Simulation summary

## K2GeCl6 [I4/m]
DFT (PBEsol) results
total (electronic + ionic) dielectric constant: 7.7

## AlAcF6 [R-3m, rhombohedral], under 8 GPa pressure
DFT (r2SCAN) results
total (electronic + ionic) dielectric constant: 8.8

## HgBa2O2Cl2 [C2/m, monoclinic]
DFT (r2SCAN) results
total (electronic + ionic) dielectric constant: 10.2

## Ba2PI [P-3m1, trigonal]
DFT (PBEsol) results
total (electronic + ionic) dielectric constant: 11.9

## ordered LiCl0.5Br0.5 [P-4m2, tetragonal]
r2SCAN+D3(BJ) results
total (electronic + ionic) dielectric constant: 4.4

## tetragonal scheelite NbLuO4
DFT (r2SCAN) results
total (electronic + ionic) dielectric constant: 20.4
experiment: NbLuO4 (C2/c): static permittivity = 17.4 (ceramic, microwave frequency (GHz))

## AlAgO2 [P6_3/mmc, hexagonal], uniaxially strained by +1% along [0001]
DFT (PBEsol) results
total (electronic + ionic) dielectric constant: 10.7

## MgGeAsP [I2_12_12_1, orthorhombic]
DFT (PBEsol) results
remark: doubtful
total (electronic + ionic) dielectric constant: 13.2

## Cs2NaRhCl6 [Fm-3m]
DFT (PBEsol) results
remark: doubtful
total (electronic + ionic) dielectric constant: 7.1

## TaAsO5 [P4/n, tetragonal]
DFT (r2SCAN) results
total (electronic + ionic) dielectric constant: 14.5

## LuSeF [P-6m2, hexagonal]
DFT (PBEsol) results
total (electronic + ionic) dielectric constant: 18.2

## chalcopyrite AlAgS2
DFT (r2SCAN) results
total (electronic + ionic) dielectric constant: 7.6

## LuNaAs2O7 [C2, monoclinic], constrained to the NaScAs2O7 lattice
DFT (PBEsol) results
total (electronic + ionic) dielectric constant: 10.9

## wurtzite BeO, +4.5% [1-100]/[11-20] shear strain
PBEsol+D3(BJ) results
total (electronic + ionic) dielectric constant: 6.9
experiment: unstrained BeO (P63mc): static permittivity = 7.35 (293 K, dielectric measurement at 2 MHz)

## LiBSe2 [I-42d, tetragonal], under 3 GPa pressure
BLYP results
total (electronic + ionic) dielectric constant: 7.9

## CaB2Se4 [Cccm, orthorhombic]
DFT (r2SCAN) results
total (electronic + ionic) dielectric constant: 9.6

## ordered Mg0.2Zn0.8Se0.2Te0.8 [Imm2, orthorhombic]
r2SCAN+D3(BJ) results
total (electronic + ionic) dielectric constant: 9.6

## CuLuSrSe2S [Cmc2_1, orthorhombic]
DFT (PBEsol) results
remark: doubtful
total (electronic + ionic) dielectric constant: 16.1

## MgZn3S2Se2 [R3m], +1% uniaxial strain along [0001]
DFT (PBEsol) results
total (electronic + ionic) dielectric constant: 9.1

## NaKPH [P3m1, trigonal]
r2SCAN+D3(BJ)-ATM results
total (electronic + ionic) dielectric constant: 10.7

## K2RbSc3Te6 [Cm]
DFT (r2SCAN) results
total (electronic + ionic) dielectric constant: 14.1

## ordered Mg0.4Cd0.6S [R3m, rhombohedral], (0001)-plane biaxial strain: +1.5%
DFT (r2SCAN) results
total (electronic + ionic) dielectric constant: 8.0

## SrBaRbO6Br [R3m, rhombohedral], constrained to the RbBaSrO6I lattice
DFT (PBEsol) results
remark: doubtful
total (electronic + ionic) dielectric constant: 14.4

## BaHSI [P63mc]
DFT (r2SCAN) results
total (electronic + ionic) dielectric constant: 6.5